Calculated properties

trigonal Pt2Ag (P-3m1) by HISS → computed band gap 0.00 eV
hexagonal Mg2RhSi (P6_3/mmc) by r²SCAN+rVV10 → computed band gap 0.00 eV
monoclinic RhCo (001) (C2/m), 17.3 Å film by DFT (PBEsol) → computed band gap 0.00 eV
zircon-type LuVO4 (I4_1/amd) by hybrid DFT (HSE06) → computed band gap 4.57 eV [experimental value: band gap = 3.87 eV (luminescence excitation spectra)]
orthorhombic ZrTiCoGe (Pmc2_1) by hybrid DFT (HSE06) → computed band gap 0.00 eV
orthorhombic Cs2Sb (110) (Pnma), 8.8 Å film by DFT (PBEsol) (remark: doubtful: the gap is so narrow that the bands may be crossed or inverted) → computed band gap 0.03 eV
triclinic CdZn3S3Se (P1) by PBE0 → computed band gap 3.32 eV
orthorhombic SrPdNiGa5 (010) (Imm2), 17.8 Å film by hybrid DFT (HSE06) → computed band gap 0.00 eV
rhombohedral MgHgS2 (11-20) (R-3m), 5.9 Å film by DFT (PBEsol) → computed band gap 1.81 eV
Mg4Rh5Zn (P4/mmm), (110) surface, 8.7 Å film by hybrid DFT (HSE06) → computed band gap 0.00 eV
monoclinic In10AlGaP12 (Cm) by DSH → computed band gap 1.58 eV
orthorhombic Rb3Na6Sb2AsO12 (I222) by DFT (PBEsol) → computed band gap 2.64 eV
monoclinic TaMo3Se2S4Te2 (Cm) by DFT (r2SCAN) → computed band gap 0.00 eV
V2CuGa (P21/m), (010) surface, 4.7 Å film by hybrid DFT (HSE06) → computed band gap 0.00 eV
orthorhombic ScNbP (010) (Pnma), 7.1 Å film by hybrid DFT (HSE06) → computed band gap 0.00 eV
monoclinic SnPb5S3Te3 (Cm) by hybrid DFT (HSE06) → computed band gap 0.92 eV